First-principles data

rigid-ion Morse (force field) run on ZrO2 (space group P42/nmc), -0.5% uniaxial strain along [001] (remark: doubtful) finished: cell volume per atom = 11.0 Å^3/atom; vs experimental value: unstrained ZrO2 (P42/nmc): volume = 11.13 Å³/atom (diffraction)
MACE-MPA-0 (machine-learned potential) run on LiInSeTe (space group I212121, #24), (001) plane strained biaxially by +0.75% finished: cell volume per atom = 30.3 Å^3/atom
HSE06@PBE run on ordered CsGe0.5Sn0.5Cl3 (space group P4/mmm, #123) finished: calculated electronic band gap = 0.78 eV
HSEsol run on ordered Hf0.5Zr0.5O2 (space group I41md, #109) finished: calculated electronic band gap = 5.88 eV
DFT (PBEsol) run on Mn2Fe2PdNi3 (space group P4mm, #99), uniaxial [001] strain of -0.75% finished: calculated electronic band gap = 0.00 eV
DFT (PBEsol) run on Ba2Zr2Ti3O12 (space group R-3, #148), uniaxial [11-20] strain of +3% finished: lattice parameter c = 28.15 Å, density = 5.454 g/cm3, mean nearest-neighbour (NN) spacing = 1.999 Å, minimum distance from O to its nearest neighbors = 1.855 Å, maximum first-shell bond length around oxygen = 2.221 Å, average transverse strain = -0.933 %
GFN1-xTB (tight binding) run on Co2PtNiSi4 (space group Pm, #6), 3 GPa (remark: doubtful: it relaxed to a cell whose proportions differ from the given one's by over 8%) finished: cell volume per atom = 13.2 Å^3/atom
PET-OMat-S (machine-learned potential) run on ordered W0.5Mo0.5O3 (space group Pmma, #51), (100) plane strained biaxially by +1% finished: strain energy = 3.476 meV/atom, ⟨σ∥⟩ (tension positive) = 3.740 GPa
DFT (r2SCAN) run on ordered GeZr0.5Hf0.5O3 (space group Amm2, #38) finished: formation energy from the elements = -2.57 eV/atom
PBE+D3(BJ) run on Mo3VS8 (space group Imm2, #44), uniaxial [001] strain of +1% finished: density of electronic states g(E) within roughly 0.4 eV on either side of the Fermi level = 0.242 states/eV per atom, strain energy = 1.046 meV/atom, uniaxial stress σ (positive in tension) = 2.042 GPa
DFT (PBEsol) run on ordered Sn0.5Ge0.5O2 (space group Pmn21, #31), uniaxial [100] strain of +1.5% finished: cell volume per atom = 10.8 Å^3/atom
AM05 run on Al (space group R-3m) finished: calculated electronic band gap = 0.00 eV; vs experimental value: Al (Fm-3m): band gap = 0 eV (a metal, no gap)
DFT (r2SCAN) run on La3Ni5HfO14 (space group P321, #150) finished: calculated E_CBM − E_VBM over the mesh k-points only (may exceed the true Eg, taken as 0 if below 0.1 eV) = 0.58 eV
MACE-MPA-0 (machine-learned potential) run on plumbous chloride (space group Fm-3m, #225), uniaxial [110] strain of -1.5% finished: strain energy = 0.477 meV/atom, uniaxial stress σ (positive in tension) = -0.346 GPa
DFT (PBEsol) run on Ti2V2Mn2FeCo (space group P4mm, #99), uniaxial [001] strain of +1% finished: cell volume per atom = 12.0 Å^3/atom
Tersoff (force field) run on ordered Ge0.1Si0.9 (space group Imm2, #44), shear strain of +2.25% between the [100] and [001] directions finished: strain energy = 2.233 meV/atom, σ_shear = 1.568 GPa
DFT (PBEsol) run on yttrium monoaluminate (space group R32, #155), 8 GPa finished: static relative permittivity = 17.4; vs experimental value: YAlO3 (Pnma) at ambient pressure: static permittivity = 15.7 (at microwave frequency)
rev-vdW-DF2 run on alpha-PbO (space group P4/nmm), +2.25% biaxial strain in the (001) plane, other dimensions held finished: strain energy = 6.991 meV/atom, ⟨σ∥⟩ (tension positive) = 2.580 GPa
PET-OMAD-S (machine-learned potential) run on ordered In0.5Ga1.5TlP3 (space group P-4m2, #115) finished: cell volume per atom = 23.2 Å^3/atom
rigid-ion Morse (force field) run on Sr2TiSnO6 (space group I4/m, #87), (001) in-plane biaxial strain of +2.4%, no out-of-plane cell relaxation (remark: doubtful) finished: strain energy = 15.75 meV/atom, ⟨σ∥⟩ (tension positive) = 7.712 GPa
DFT (PBEsol) run on ordered In0.5Ga0.5P0.5As0.5 (space group P3m1, #156), uniaxial [0001] strain of +0.75% finished: cell volume per atom = 24.1 Å^3/atom
PET-OMat-S (machine-learned potential) run on C5HfN8 (space group I-4) finished: lowest q = 0 optical phonon frequency ν_opt (minus sign if imaginary) = 137.4 cm^-1
PET-OMat-S (machine-learned potential) run on Fe3Co2Pd (space group Cmmm) (remark: without LO-TO splitting) finished: ω_max(Γ) = 266 cm^-1
PET-OMat-S (machine-learned potential) run on Zr2NbN3 (space group Immm) finished: formation energy from the elements = -1.53 eV/atom
RPBE run on Pb2SiO4 (space group I4/mmm) finished: calculated direct gap Eg,dir = 2.210 eV
DFT (PBE) run on ordered InAs0.75P0.25 (space group P-43m, #215) finished: cell volume per atom = 28.8 Å^3/atom
DFT (r2SCAN) run on ordered Ge1.5Si1.5N4 (space group R-3m, #166) finished: harmonic average of the effective mass of holes over crystal directions = 0.804 m0
DFT (PBEsol) run on TiTa3O8 (space group P2/m) finished: cell volume per atom = 11.4 Å^3/atom
MACE-MPA-0 (machine-learned potential) run on HfSeTe, ultrathin sheet, biaxial strain ε∥ = +1.5% (remark: without LO-TO splitting) finished: ω_max(Γ) = 190 cm^-1
PET-OMat-S (machine-learned potential) run on MnFe2Co (space group P2/m, #10), (001) plane strained biaxially by +2% finished: strain energy = 7.527 meV/atom, ⟨σ∥⟩ (tension positive) = 5.003 GPa
optB88-vdW run on TiMo2PtS8 (space group P3m1, #156), (0001) plane strained biaxially by -2% finished: density of electronic states g(E) within roughly 0.4 eV on either side of the Fermi level = 0.311 states/eV per atom
DFT (PBEsol) run on AgGaSeTe (space group Cm), -2.4% uniaxial strain along [001] finished: density of electronic states g(E) within roughly 0.2 eV on either side of the Fermi level = 0.429 states/eV per atom, average band velocity magnitude at EF = 6.826 10⁵ m/s, strain energy = 1.715 meV/atom, uniaxial stress σ (positive in tension) = -0.829 GPa